DFT results

Q: What does r2SCAN+U give for Mg3HgFe4P16O48 in P2, #3?
A: The cell volume per atom is 12.2 Å³/atom.

Q: What does DFT-r2SCAN give for the (10-12) surface of Ru3Al2Ge in P-3m1?
A: The E_vac − E_F is 4.72 eV.

Task: estimate the DFT-r2SCAN result for LaAu5Zn in Pnma.
Answer: total magnetic moment per atom 0.00 Bohr magnetons per atom

Task: estimate the DFT-r2SCAN result for the Zr2InC MAX phase (10-10) surface.
Answer: E_vac − E_F 3.71 eV

Q: What does the RPA on parting layers (on PBEsol's orbitals, with r2SCAN+D4's spacing and relaxation) give for Li2TeI6 in R-3, #148?
A: The exfoliation energy in the random phase approximation is 10.7 meV/Å².

Task: estimate the r2SCAN+rVV10 result for the fcc Th (100) surface.
Answer: E_vac − E_F 3.56 eV
Measurements on Th (fcc (α-Th), Fm-3m) find a work function of 3.4 eV.

Q: What does r2SCAN+U give for orthorhombic LaCrO3?
A: The cell volume per atom is 11.8 Å³/atom.
Experimentally, it has a volume of 11.71 Å³/atom (diffraction).

Q: What does DFT-HSE06 give for Zn2GeS4 in I-42m?
A: The calculated E_g^dir is 3.60 eV, the theoretical density is 3.63 g/cm3 and the formation energy with respect to competing phases is 17 meV atom⁻¹.